First-principles data

compound  symmetry  case  experimental value  theory  V/N [Å3/atom]
Au3Cu2La2  C2/m  -  -  PET-OMAD-S (machine-learned potential)  20.1
AgAl7  Fm-3m  -  -  N12  15.9
Ca2SiS4  P21/m  -  -  MACE-MPA-0+D3(BJ) (machine-learned potential)  21.5
Au8AgSn2  C2/m  -0.5% uniaxial strain along [100]  -  DFT-PBEsol  18.2
Co9WVTi  R3m  -  -  DFT-r2SCAN  11.0
Ni3Mg2Si Laves phase  -  -  -  DFT-r2SCAN  12.9
Ca6La  R-3  -  -  PET-OMat-S (machine-learned potential)  41.0
Ag2BaAs2  I4/mmm  uniaxial strain ∥ [001]: +0.8%  unstrained Ag2BaAs2 (I4/mmm): volume 23.02 Å³/atom (295 K, diffraction)  DFT-r2SCAN  23.6
CrVB2  P-1  -  -  DFT-PBEsol  8.5
Sn3GaAg2Ca2  Cm  at 0.5 GPa  -  MACE-MPA-0 (machine-learned potential)  24.0
Pd3Y2In  P4/mmm  -  -  PET-OMat-S (machine-learned potential)  20.5
ordered In0.8Ga0.2P0.6As0.4  Imm2  biaxially strained by +1% in the (001) plane  -  DFT-PBEsol  25.5